{"compound": "SrPbHf2O6", "space_group": "P4/mmm", "method": "GGA-PBEsol", "Hill-averaged shear modulus GH [GPa]": 95.36, "aggregate Young's modulus Y (VRH) [GPa]": 241.8, "elastic constant C11 [GPa]": 353.3, "elastic constant C12 [GPa]": 83.50, "elastic constant C13 [GPa]": 82.94}
{"compound": "ZrVC2", "space_group": "P4/mmm", "method": "SevenNet-l3i5 (machine-learned potential)", "Hill-averaged shear modulus GH [GPa]": 154.7, "aggregate Young's modulus Y (VRH) [GPa]": 380.3, "elastic constant C11 [GPa]": 450.9, "elastic constant C12 [GPa]": 165.4, "elastic constant C13 [GPa]": 96.48, "elastic constant C33 [GPa]": 488.5}
{"compound": "SnSi5", "space_group": "P3m1", "method": "r²SCAN", "Hill-averaged shear modulus GH [GPa]": 56.96, "aggregate Young's modulus Y (VRH) [GPa]": 138.9, "elastic constant C11 [GPa]": 163.9, "elastic constant C12 [GPa]": 44.05, "elastic constant C13 [GPa]": 36.86}
{"compound": "RuRhCo2", "space_group": "P3m1", "method": "SevenNet-l3i5 (machine-learned potential)", "Hill-averaged shear modulus GH [GPa]": 79.57, "aggregate Young's modulus Y (VRH) [GPa]": 215.6, "elastic constant C11 [GPa]": 341.9, "elastic constant C12 [GPa]": 198.1, "elastic constant C13 [GPa]": 182.8, "elastic constant C33 [GPa]": 427.4}
{"compound": "B2 SiCo", "method": "MACE-MPA-0 (machine-learned potential)", "remark": "doubtful: the cell is unstable against strain in DFT", "Hill-averaged shear modulus GH [GPa]": 64.30, "aggregate Young's modulus Y (VRH) [GPa]": 178.4, "elastic constant C11 [GPa]": 297.9, "elastic constant C12 [GPa]": 246.4, "elastic constant C44 [GPa]": 116.7, "Poisson's ratio from the Hill-averaged bulk and shear moduli": 0.387}
{"compound": "HfSSe", "space_group": "R3m", "method": "rev-vdW-DF2", "Hill-averaged shear modulus GH [GPa]": 19.74, "aggregate Young's modulus Y (VRH) [GPa]": 50.60, "elastic constant C11 [GPa]": 136.6, "elastic constant C12 [GPa]": 49.53, "elastic constant C13 [GPa]": 8.12}
{"compound": "HfSi2C3", "space_group": "Cmc21", "method": "GGA-PBEsol", "Hill-averaged shear modulus GH [GPa]": 89.53, "aggregate Young's modulus Y (VRH) [GPa]": 233.5, "Poisson's ratio from the Hill-averaged bulk and shear moduli": 0.304, "longitudinal acoustic velocity (polycrystalline average) [km s⁻¹]": 7.055, "polycrystalline transverse sound velocity [km s⁻¹]": 3.745, "Debye temperature ΘD from the average sound velocity [K]": 548.3}
{"compound": "CuInSn2", "space_group": "P-3m1", "method": "PET-OMat-S (machine-learned potential)", "Hill-averaged shear modulus GH [GPa]": 12.53, "aggregate Young's modulus Y (VRH) [GPa]": 34.21, "elastic constant C11 [GPa]": 67.88, "elastic constant C12 [GPa]": 37.36, "elastic constant C13 [GPa]": 36.85, "elastic constant C33 [GPa]": 41.19}
{"compound": "BaLaAl2Ge2", "space_group": "Pmm2", "method": "PET-MAD-S 1.6 (machine-learned potential)", "Hill-averaged shear modulus GH [GPa]": 38.01, "aggregate Young's modulus Y (VRH) [GPa]": 93.40}
{"compound": "fluorite TiO2", "space_group": "Fm-3m", "method": "r²SCAN", "Hill-averaged shear modulus GH [GPa]": 96.70, "aggregate Young's modulus Y (VRH) [GPa]": 259.8, "total-energy difference E − E_C2/m [meV atom⁻¹]": 282.4, "Poisson's ratio from the Hill-averaged bulk and shear moduli": 0.343, "measured": "TiO2 (P42/mnm): Young's modulus 285.1 GPa (Hill average of measured elastic constants), Poisson's ratio 0.28 (296 K, purity 99.6%, sample density 4.01 g/cm3); TiO2 (phase not stated): shear modulus 112 GPa (298 K, isotropic average from single-crystal elastic constants)"}
{"compound": "K2LaLuS4", "space_group": "C2/m", "method": "MACE-MPA-0 (machine-learned potential)", "Hill-averaged shear modulus GH [GPa]": 24.72, "aggregate Young's modulus Y (VRH) [GPa]": 61.23, "Poisson's ratio from the Hill-averaged bulk and shear moduli": 0.238, "longitudinal acoustic velocity (polycrystalline average) [km s⁻¹]": 4.259, "polycrystalline transverse sound velocity [km s⁻¹]": 2.497, "Debye temperature ΘD from the average sound velocity [K]": 273.9}
{"compound": "PtAu", "space_group": "P4/mmm", "method": "PET-OMAD-S (machine-learned potential)", "Hill-averaged shear modulus GH [GPa]": 33.37, "aggregate Young's modulus Y (VRH) [GPa]": 95.26, "elastic constant C11 [GPa]": 285.1, "elastic constant C12 [GPa]": 168.0, "elastic constant C13 [GPa]": 203.8, "elastic constant C33 [GPa]": 241.8}